Computed values

compound	space group	case	method	remark	result	measured
W2MoGe2Si4	C2/m	-	r2SCAN	-	formation enthalpy -0.2 eV atom⁻¹	-
GeBiSbS4	I-4m2	-	PET-OMat-S (machine-learned potential)	-	formation enthalpy -0.2 eV atom⁻¹	-
Fe2 Hf1 O6 Zn1	R3, No. 146	-	PBE	-	m_h* (harmonic average over directions) 2.054 mₑ; VRH shear modulus G 52.16 GPa; aggregate Young's modulus Y (VRH) 141.3 GPa; elastic stiffness constant C11 276.9 GPa; elastic stiffness constant C12 146.3 GPa	-
spinel Co3S4	-	-	PBE	-	formation enthalpy -0.4 eV atom⁻¹	formation enthalpy = -359.2 kJ/mol (298 K)
Hf1 N2 Nb1	P-6m2, No. 187	at 10 GPa	PBEsol	-	cell parameter a 2.990 Å; c-axis lattice parameter 5.440 Å; mass density 11.81 g/cm^3; average nearest-neighbour interatomic distance 2.187 Å; minimum first-shell distance around Hf 2.219 Å; maximum first-shell Hf–neighbour separation r_max 2.219 Å	-
YMg3Si2	P6/mmm	at 1.5 GPa	PBE	-	computed energy band gap 0.0 eV	-
Ge3 Pd1 Pt3 Si1	Pm, No. 6	-	MACE-MPA-0 (machine-learned potential)	-	min. optical phonon freq. at Γ (imag. as negative) 41.01 cm⁻¹	-
O4 Si1 Ti1	Cmmm, No. 65	-	PBEsol	-	bulk modulus B_0 256 GPa	-
Na6 Sb2 Zn1	C2/m, No. 12	-	PBEsol	-	volume 28 Å3/atom	-
ordered Ga0.4Al0.6As	R3m, No. 160	-	PET-MAD-S 1.6 (machine-learned potential)	-	formation enthalpy -0.5 eV atom⁻¹	-
Mo1 O9 Te2	Cmmm, No. 65	at 5 GPa	optB88-vdW	-	computed smallest valence-to-conduction band gap at the same k-point 1.512 eV	-
Hf2 O9 Sn1 Sr3	P-3m1, No. 164	+1.6% biaxial strain in the (0001) plane	PBEsol	-	cell parameter a 5.868 Å; c-axis lattice parameter 6.985 Å; mass density 7.037 g/cm^3; average nearest-neighbour interatomic distance 2.219 Å; minimum first-shell distance around Hf 2.054 Å; maximum first-shell Hf–neighbour separation r_max 2.058 Å	-
In1 Li2 Pt1	F-43m, No. 216	-	PET-OMAD-S (machine-learned potential)	-	bulk modulus B_0 78 GPa	-
Hf1 O8 Sn3	P-4m2, No. 115	at 8 GPa	HSE06@PBE	-	computed smallest valence-to-conduction band gap at the same k-point 3.025 eV	-
Ge3Si	R3m	-	PBEsol	without LO-TO splitting	ω_max(Γ) 394 cm⁻¹	-
ZrH4	Cmcm	-	rev-vdW-DF2	-	computed smallest valence-to-conduction band gap at the same k-point 1.641 eV	-
O2 Ti1	P3121, No. 152	+2.4% biaxial strain in the (0001) plane	PBEsol	-	computed energy band gap 3.3 eV	unstrained O2 Ti1 (phase not stated): band gap = 3.0 eV (298 K)
h-ScN	P63/mmc	-	PET-MAD-S 1.6+D3(BJ) (machine-learned potential)	-	min. optical phonon freq. at Γ (imag. as negative) 273.9 cm⁻¹	-
As4 Cs1 Fe4 Sr1	C2/m, No. 12	-	PBE	-	computed energy band gap 0.0 eV	As4 Cs1 Fe4 Sr1 (1144, P4/mmm): band gap = 0 eV (a metal, no gap)
Cu1 I2 O2 Sr2	-	nanosheet, -0.5% biaxial strain in its plane	PBE+D3(BJ)	-	E_strained − E_unstrained 0.500 meV atom⁻¹; average in-plane stress σ_2D (+ tensile, − compressive) -0.703 N/m	-
C1 Nb1	F-43m, No. 216	+0.75% uniaxial strain along [111]	PBE	-	volume 14 Å3/atom	unstrained C1 Nb1 (Fm-3m): volume = 11.16 Å³/atom (diffraction)
Ga7AlAs8	P-4m2	-	HSE06@PBE	-	computed smallest valence-to-conduction band gap at the same k-point 1.393 eV	-
ordered PbZr0.5Ti0.5Se3	Cm, No. 8	-	r2SCANh	-	computed smallest valence-to-conduction band gap at the same k-point 1.231 eV	-
B20 CoSi	-	-	PBEsol	-	volume 11 Å3/atom	-
ordered Si0.5Ge0.5O2	Cmmm, No. 65	-	GW (G0W0 from PBE)	-	computed energy band gap 5.4 eV	-
Co1 Fe3 Pt4	C2/m, No. 12	-	PBEsol	-	D(E) averaged from about 0.2 eV below to about 0.2 eV above E_F 0.656 states/eV per atom; degree of spin polarisation around E_F -40.03 %; max. atomic spin moment m_s 3.055 μ_B	-
MgZnSSe	P3m1	+3% biaxial strain in the (0001) plane, other dimensions held	PBEsol	-	m_h* (harmonic average over directions) 0.476 mₑ	-
Co1 Si1 Ti1	P-62m, No. 189	-4.5% biaxial strain in the (0001) plane	PET-OMat-S (machine-learned potential)	-	E_strained − E_unstrained 48.50 meV atom⁻¹; direction-averaged in-plane stress σ_ip (positive for tension) -14.39 GPa	-
C1 Cr1 N1 Nb1	P3m1, No. 156	+2% biaxial strain in the (11-20) plane	PBE	-	cell parameter a 2.890 Å; c-axis lattice parameter 5.634 Å; mass density 7.082 g/cm^3; average nearest-neighbour interatomic distance 2.113 Å; minimum first-shell distance around Cr 2.062 Å; maximum first-shell Cr–neighbour separation r_max 2.123 Å	-
high quartz (SiO2)	-	+1.5% uniaxial strain along [1-100]	HSE06@PBE	-	computed smallest valence-to-conduction band gap at the same k-point 7.740 eV	unstrained SiO2 (P42/mnm): optical gap = 8.75 eV (single crystal, 290 K, optical absorption threshold)
Si4 Ti1 V2 W1	Pmm2, No. 25	-0.75% biaxial strain in the (100) plane	PBEsol	-	maximum first-shell V–neighbour separation r_max 3.052 Å; relative change in the (100) interplanar spacing 0.976 %	-
Sn5Si3	P3m1	at 2 GPa	GFN1-xTB (tight binding)	-	volume 28 Å3/atom	-